Calculated properties

* TlCoMnNb in F-43m, no. 216: DFT (PBE) (remark: not the ground state; doubtful: it includes the strain energy of another functional's geometry) heat of formation 0.36 eV atom⁻¹
* HfV2CN2 in P3m1, no. 156: PET-OMAD-S (machine-learned potential) Voigt–Reuss–Hill shear modulus 160.4 GPa, E_Hill 402.6 GPa, elastic modulus C11 471.5 GPa, elastic modulus C12 169.0 GPa, elastic modulus C13 181.6 GPa, elastic modulus C33 459.4 GPa
* RuCo2Si6 in Immm: DFT (PBEsol) longest Ru–neighbour distance in the first coordination sphere 2.434 Å
* SnSiO3 in Amm2, no. 38: DFT-LDA (remark: without LO-TO splitting) maximum zone-center phonon frequency (no LO-TO splitting) 726 cm^-1
* nickel monogermanide (NiGe) in F-43m, no. 216: MACE-MPA-0 (machine-learned potential) structural energy difference relative to the Pnma form 596.3 meV atom⁻¹
* NbTaO5 in Pmc21, no. 26, (010) plane strained biaxially by +1.2%: DFT (PBEsol) static relative permittivity 15.6
* W3Hf2Ti3Si8 in Pmm2, no. 25: PET-OMat-S (machine-learned potential) K0 155 GPa
* ordered RbAuI1.5Cl1.5 in Fmm2, no. 42: DFT (PBE) calculated direct band gap 0.553 eV
* In2Zn3S6 in P3m1, no. 156, (0001) plane strained biaxially by +2.4%: HSE06@PBE calculated energy band gap 1.29 eV [measured: unstrained In2Zn3S6 (P3m1): band gap 2.74 eV (powder, diffuse reflectance)]
* NiMnSr2O6 in P4/mmm, no. 123: revPBE (remark: doubtful) DOS spin polarization near EF 50.65 %
* ordered KCl0.5Br0.5 in R-3m, no. 166: DFT (PBEsol) lattice parameter a 4.503 Å, unit cell dimension c 22.12 Å, ρ 2.482 g/cm^3, mean distance to the closest neighbouring atom 3.162 Å, d_min(Br–first shell) 3.239 Å, longest Br–neighbour distance in the first coordination sphere 3.239 Å
* CuMn3As2 in Pnma, no. 62: DFT (PBE) lattice parameter a 12.62 Å, b-axis lattice constant 3.547 Å, unit cell dimension c 7.352 Å [measured: a = 13.067, b = 3.817, c = 7.319 Å (X-ray diffraction, on the paper's own axes)]
* indium(II) selenide (InSe), isolated sheet, in-plane uniaxial ε = -1.6%, ⊥ shortest lattice translation: HSE06@PBE calculated direct band gap 2.181 eV
* W3NbS7Se in Pm, no. 6, +1.5% [010] uniaxial strain: GFN1-xTB (tight binding) cell volume per atom 17.2 Å^3/atom
* NbTaTiC3 in P3m1, no. 156: vdW-DF density of states N(E) averaged over approximately EF ± 0.2 eV 0.332 states/eV per atom
* Hf3SSe5 in R3, +0.5% biaxial strain in the (0001) plane: HSE06@PBE calculated energy band gap 1.43 eV
* cubic germanium(II) telluride: GW (G0W0@PBE) calculated energy band gap 0.34 eV [measured: GeTe (R3m): optical gap 0.8 eV (crystalline, approximate absorption edge, probably Burstein-shifted above the true gap)]
* PbSnBr4 in P2/m, no. 10: rev-vdW-DF2 lattice parameter a 6.292 Å, b-axis lattice constant 4.367 Å, unit cell dimension c 7.564 Å, ρ 5.157 g/cm^3, mean distance to the closest neighbouring atom 3.023 Å, β angle of the conventional unit cell 90.01 degrees
* Al2In3Mn4O14 in P321, no. 150: PBE+U heat of formation -2.09 eV atom⁻¹
* ordered Ga0.6Al0.4P0.2As0.8 in R3m, no. 160, -2% [0001] uniaxial strain: DFT (PBE) calculated direct band gap 0.828 eV
* ordered Ba0.5Sr0.5CrO3 in Fm-3m, no. 225, (001) plane strained biaxially by +3%: DFT (PBEsol) ρ 6.013 g/cm^3, mean distance to the closest neighbouring atom 2.086 Å, d_min(Ba–first shell) 2.725 Å, longest Ba–neighbour distance in the first coordination sphere 2.797 Å, relative change in the (001) interplanar spacing -2.350 %
* ordered LiTa0.5Nb0.5O3 in R-3, no. 148, (0001) plane strained biaxially by +1.2%: DFT (PBEsol) lattice parameter a 5.224 Å, unit cell dimension c 13.61 Å, ρ 5.946 g/cm^3, mean distance to the closest neighbouring atom 1.992 Å, d_min(Nb–first shell) 1.984 Å, longest Nb–neighbour distance in the first coordination sphere 1.984 Å
* indium monoiodide (InI), isolated sheet: revPBE EA 2.63 eV
* Y2ScInN4 in I4/mmm: DFT (PBE) softest optical mode frequency at q = 0 (negative if unstable) 94.63 cm^-1
* Ti3CaBa2O9 in Amm2, no. 38: rigid-ion Morse (force field) (remark: doubtful) softest optical mode frequency at q = 0 (negative if unstable) 82.23 cm^-1
* GaV6Si in Pm-3, no. 200, +3% (001) biaxial strain, out-of-plane dimension fixed: DFT (PBE) density of states N(E) averaged over approximately EF ± 0.2 eV 1.693 states/eV per atom, largest local magnetic moment (spin contribution) 0.000 Bohr magnetons, avg. in-plane stress (+ = tension) 10.29 GPa
* Mo3TaN2 in C2/m, no. 12: DFT (PBEsol) density of states N(E) averaged over approximately EF ± 0.4 eV 0.511 states/eV per atom
* B-α caesium tin iodide: PBEsol+D3(BJ) (remark: doubtful: differences from other cells or methods may come from unequal k-meshes, smearings or other settings) K0 20 GPa
* ordered CdSe0.5S0.25Te0.25 in Pmm2, no. 25, +1.5% [100] uniaxial strain: DFT (PBE) cell volume per atom 30.4 Å^3/atom
* HfN in F-43m: SevenNet-l3i5 (machine-learned potential) cell volume per atom 14.8 Å^3/atom [measured: HfN (Fm-3m): volume 11.53 Å³/atom (diffraction)]
* Ta2Si3Ge in Amm2: PET-OMAD-S (machine-learned potential) cell volume per atom 14.8 Å^3/atom
* Mg2AsCl in R3m, no. 160, +1.5% [0001] uniaxial strain: PET-OMAD-S+D3(BJ) (machine-learned potential) (remark: doubtful: it relaxed to a cell whose proportions differ from the given one's by over 8%) elastic strain energy 0.445 meV atom⁻¹, uniaxial stress (tension positive) 0.345 GPa